Within PBE, O substituting for N (site 3 of 4) in Ga5ScN6 (R3) (1 in 12) is found to have a theoretical widest gap in the density of states around EF of 1.902 eV and a theoretical energy separation between the highest filled and lowest empty states of 0.000 eV.

Within HSE06@PBE, Se₃S (No. 144) is found to have a theoretical widest gap in the density of states around EF of 1.811 eV and a theoretical energy separation between the highest filled and lowest empty states of 1.811 eV.

Within PBE, a neutral Ga-site vacancy (site 3 of 3) in Ga₃AlP₃As (No. 160) (32-atom cell) is found to have a theoretical widest gap in the density of states around EF of 0.991 eV and a theoretical energy separation between the highest filled and lowest empty states of 0.000 eV.

In experiments on Mo2Se3Te (alloy, P63/mmc), the optical gap is 1.42 eV (1 layer, photoluminescence peak). Sb substituting for Te in Mo2Se3Te (P3m1) (1 in 4) was studied in r2SCAN (remark: doubtful: the moment doesn't fit the electron count, so bands are partly filled on this k-mesh), where its theoretical widest gap in the density of states around EF equals 0.613 eV and its theoretical energy separation between the highest filled and lowest empty states equals 0.000 eV.

As measured, undoped In2O3 (corundum (α), R-3c) has an optical gap of 3.7 eV. A Ga atom occupying an In lattice site in rh-In₂O₃ (12.5% Ga) was studied in HSE06@PBE, where its theoretical widest gap in the density of states around EF equals 2.463 eV and its theoretical energy separation between the highest filled and lowest empty states equals 2.463 eV.

A Ba atom occupying a K lattice site (site 2 of 2) in K₂MoO₄ (No. 2) (1 in 8) was studied in r2SCAN, where its theoretical widest gap in the density of states around EF equals 3.556 eV and its theoretical energy separation between the highest filled and lowest empty states equals 0.326 eV.

Within LDA, a neutral Se vacancy (site 3 of 3) in Sb4SSe3Te2 (P1) (30-atom cell) is found to have a theoretical widest gap in the density of states around EF of 0.437 eV and a theoretical energy separation between the highest filled and lowest empty states of 0.437 eV.

Experimentally, undoped Lu2O3 (Ia-3) has a band gap of 5.5 eV. Within PBE0, a Sc atom occupying a Lu lattice site in hexagonal Lu₂O₃ (under -1.5% of biaxial strain in the (0001) plane, 1 in 12) is found to have a theoretical widest gap in the density of states around EF of 6.400 eV and a theoretical energy separation between the highest filled and lowest empty states of 6.400 eV.